Calculated properties

WSSe (P-6m2), sulfur-site bromine, 1 in every 8 substituted by HSE06+D3(BJ) → theoretical largest gap near E_F 0.770 eV, theoretical gap between the highest occupied and lowest unoccupied levels 0.000 eV; vs lab value: WSSe (P3m1): optical gap 1.84 eV (film, 1 layer, photoluminescence band centre)
cadmium indium selenide (Fmm2) by hybrid DFT (HSE06) → theoretical largest gap near E_F 1.738 eV, theoretical gap between the highest occupied and lowest unoccupied levels 1.738 eV; vs lab value: CdIn2Se4 (α, P-42m): band gap 1.55 eV (indirect, photoconductivity)
Au3ScO6 (P-1), oxygen-site phosphorus (site 2 of 3), dopant: P, 8.33% by DSH → theoretical largest gap near E_F 2.177 eV, theoretical gap between the highest occupied and lowest unoccupied levels 2.177 eV, total spin magnetic moment of the cell 1 μB, maximum local spin moment 0.522 μB
LiCs2PO4 (Cmc21) by AM05 → theoretical largest gap near E_F 4.532 eV, theoretical gap between the highest occupied and lowest unoccupied levels 4.532 eV